Calculated properties

Q: What does DFT (PBE) give for Co₂Ir (I4/mmm) (on the lattice of Co2Cu)?
A: The mean distance to the nearest neighbour is 2.453 Å and the mean distance from the Ir site to its 12 nearest neighbours is 2.552 Å.

Q: What does DFT (PBEsol) give for Sr2TiPbO6 (P4/mmm)?
A: The formation energy is -2.45 eV per atom.

Q: What does DFT (PBEsol) give for ZrSiO₄ (P2)?
A: The volume is 16.8 Å³ per atom.
In the lab, ZrSiO4 (I41/amd) shows a volume of 10.88 Å³/atom (diffraction).

Task: estimate the hybrid DFT (HSE06) result for KRbCd₂O₃ (R3̄m) (at 1 GPa).
Answer: calculated band gap 0.56 eV

Task: estimate the DFT (PBEsol) result for CdBiS2Cl (Pnma) (-2% biaxial strain in the (100) plane).
Answer: lattice constant a 9.615 Å, lattice constant b 3.875 Å, lattice constant c 12.27 Å, density 6.116 g/cm³, mean distance to the nearest neighbour 2.610 Å and shortest distance from Cl to its first shell of neighbours 2.650 Å
When CdBiS2Cl (Pnma) is measured, a = 9.541, b = 3.97, c = 12.545 Å (293 K, diffraction, on the paper's own axes).

Task: estimate the PET-OMat-S (machine-learned potential) result for HfTi₃O₈ (C222) (-3% biaxial strain in the (001) plane).
Answer: volume 12.0 Å³ per atom

Task: estimate the SevenNet-0+D3(BJ) (machine-learned potential) result for K2NiF4-type Rb₂ZnF₄.
Answer: volume 17.1 Å³ per atom

Q: What does GFN1-xTB (tight binding) give for AlAs (+0.5% biaxial strain in the (001) plane)?
A: The energy relative to the unstrained cell is 0.246 meV/atom and the mean in-plane stress, positive in tension is 0.363 GPa.

Q: What does PET-OMat-S (machine-learned potential) give for SiGe (Pm)?
A: The volume is 22.0 Å³ per atom.

Task: estimate the revPBE result for B2 PdCu (Pm3̄m) (at 3 GPa).
Answer: volume 13.8 Å³ per atom
When PdCu (Pm-3m) at ambient pressure is measured, the volume is 13.34 Å³/atom (diffraction).

Task: estimate the DFT (PBEsol) result for Sc2GaAlO6 (R3).
Answer: electron effective mass 2.22 electron masses

Q: What does DFT (LDA) give for MnRu2Al (I4/mmm) (-3% biaxial strain in the (001) plane)?
A: The density of states within about 0.4 eV of the Fermi level is 0.535 states/eV per atom and the largest spin moment on one atom is 2.295 μB.

Task: estimate the DFT (PBEsol) result for Pb2ZrTiO6 (I4mm) (-1% biaxial strain in the (001) plane).
Answer: strain normal to the (001) plane 1.681 %

Task: estimate the rSCAN result for wurtzite CdSe (P63mc).
Answer: calculated band gap 1.06 eV
As measured, it has a band gap of 1.7 eV (hexagonal).

Task: estimate the rev-vdW-DF2 result for MoAs (I4₁md).
Answer: volume 16.6 Å³ per atom

Q: What does PBEsol+D3 give for GaAl₃N₄ (P4̄m2)?
A: The volume is 10.7 Å³ per atom.